[TASK] ZnCdSe₂ (Pmn2₁, No. 31), neutral Cd vacancy (V_Cd), 32-atom cell (remark: doubtful: the moment doesn't fit the electron count, so bands are partly filled on this k-mesh): net μ_spin per cell = 1.088 μ_B, maximum atom-resolved spin moment = 0.152 μ_B
[HLE17] Ga3Al2As2Sb3 (I-4m2), (100) surface, 4.2 Å film (remark: doubtful: the cells may differ in a second way, such as a distortion that only some of them made, so their differences needn't come from the stated change): E_vac − E_CBM = 4.77 eV
[HSE06+D3(BJ)] ZrSeTe (P63mc), sheet, 5 layers: IP = 5.11 eV
[HSE06] Cd₃MgTe₄ (I-42m, No. 121), In at the Cd position (In_Cd) (site 1 of 2), 1 in 12 (remark: doubtful): net μ_spin per cell = 1 μ_B
[PBEsol] Ca₂C₃ (Pnnm, No. 58): bulk elastic modulus = 66 GPa; vs experimental value: Ca2C3 (monoclinic C2/m): bulk modulus 84 GPa (synchrotron powder XRD on decompression)
[MS2] InTe(101) surface (I4/mcm, No. 140), 8.1 Å film: IP = 4.26 eV
[HSE06] Cu₂SiSeTe₂(010) surface (Cmc2₁, No. 36), 3.5 Å film: IP = 5.48 eV
[r2SCAN] Na₃K₅O₄ (Imm2, No. 44): ΔH_mix relative to K₂O (P42/mnm) and Na₂O (P42/mnm) = 18.72 meV/atom
[rev-vdW-DF2] Pt₅Mo₃ (Cmmm, No. 65): N(E) within ~0.4 eV of EF = 1.055 states/eV per atom
[r2SCAN] stannite SnZnAg₂S₄, O at the S position (O_S), 1 in 16: substitution energy = -0.63 eV
[HSE06] Al₁₀Pb₂Ga₁₃N₂₅ (P1, No. 1), close pair: a-axis length = 7.760 angstrom, b = 9.570 angstrom, lattice parameter c = 9.590 angstrom, minimum Pb–Pb separation = 3.062 angstrom
[r²SCAN+rVV10] GdFeO3-type MnBiO₃(001) surface, 5.4 Å film: E_vac − E_CBM = 3.84 eV
[LDA] Cd₆S₂Se₃Te(10-10) surface (P31m, No. 157), 6.4 Å film (remark: doubtful: it includes the strain energy of another functional's geometry): E_surf = 0.50 J/m²
[PBEsol+D3(BJ)] GeSiO₄ (Pc, No. 7), neutral antisite Si on the Ge sublattice (Si_Ge), 24-atom cell, from the pure elements (remark: doubtful: it includes the strain energy of another functional's geometry): formation energy = -3.52 eV
[LDA] K₃OBr(100) surface (P4/mbm, No. 127), 7.3 Å film (remark: doubtful: it includes the strain energy of another functional's geometry): E_surf = 0.29 J/m²
[SCAN+rVV10] Ba3ScNb2O9 (P-3m1), La substituting for Ba (site 2 of 2), 1 in 6: N(E) within ~0.4 eV of EF = 0.252 states/eV per atom
[LDA] CuCa₂O₃(100) surface (Immm, No. 71), 8.1 Å film: N(E) within ~0.2 eV of EF = 0.230 states/eV per atom
[DD-RSH-CAM] BiNa₂SbTe₄ (P2/m, No. 10), neutral Te vacancy (V_Te) (next to 2 Bi, 3 Na and 1 Sb), 32-atom cell: calculated max. energy gap near EF = 1.005 eV, calculated energy of the lowest unoccupied state relative to the highest occupied state = 1.005 eV
[r2SCAN] BaNb7O9 (P4/mmm), C substituting for O (site 3 of 4), 11.1% C: N(E) within ~0.4 eV of EF = 0.289 states/eV per atom
[r2SCAN] β-CuPd, Ta at the Pd position (Ta_Pd), 1 in 16: a-axis length = 2.984 angstrom, average distance from the impurity site to the 8 nearest atoms = 2.620 angstrom, relative variation of the volume per atom = 0.396 %
[r2SCAN] MoIn2SbO8 (Cmmm), neutral O vacancy (next to 1 Mo), 24-atom cell (remark: not the ground state): largest displacement of a host atom = 0.367 angstrom
[HISS] Ti₄MgN₅(001) surface (Immm, No. 71), 7.5 Å film: calculated Eg = 0.00 eV
[r2SCAN] NbHf₃CN₂ (I4mm, No. 107): a-axis length = 4.511 angstrom, lattice parameter c = 9.099 angstrom, ρ = 11.99 g/cm³, avg. NN distance rNN = 2.209 angstrom, smallest interatomic separation = 2.143 angstrom
[LDA+U] wolframite-type WMgO₄, vanadium at the Mg position, 1 in 4: calculated max. energy gap near EF = 2.110 eV, calculated energy of the lowest unoccupied state relative to the highest occupied state = 0.683 eV; vs experimental value: undoped WMgO4 (wolframite, P2/c): band gap 4.06 eV (direct, optical absorption)
[PBEsol+DMFT] Ir₅Fe (Cm, No. 8): calculated Eg = 0.00 eV
[r²SCAN+SOC] Nb₂CN (P-6m2, No. 187), neutral N vacancy (V_N) (site 1 of 2), 48-atom cell: N(E) within ~0.4 eV of EF = 0.455 states/eV per atom
[r²SCAN+rVV10] BaAsF (C2/m, No. 12): calculated Eg = 0.00 eV
[r²SCAN+rVV10] orthorhombic Cu₂GeSe₃ (Imm2, No. 44), Mn at the Cu position (Mn_Cu), 1 in 10: N(E) within ~0.4 eV of EF = 0.167 states/eV per atom, spin polarization near the Fermi level = 0.90 %, net μ_spin per cell = 4.817 μ_B, maximum atom-resolved spin moment = 4.343 μ_B
[r2SCAN] MgCaGe(100) surface (Pnma, No. 62), 7.4 Å film: IP = 2.02 eV
[PBEsol] Mo: N(E) within ~0.4 eV of EF = 0.677 states/eV per atom
[PBEsol] Co₂WTi₃ (P4/mmm, No. 123), neutral Co vacancy (V_Co), 24-atom cell: N(E) within ~0.4 eV of EF = 0.958 states/eV per atom
[PBEsol] Hf2TaMoSi2 (Pmc21), V substituting for Ta, 1 in 4: substitution energy = 0.06 eV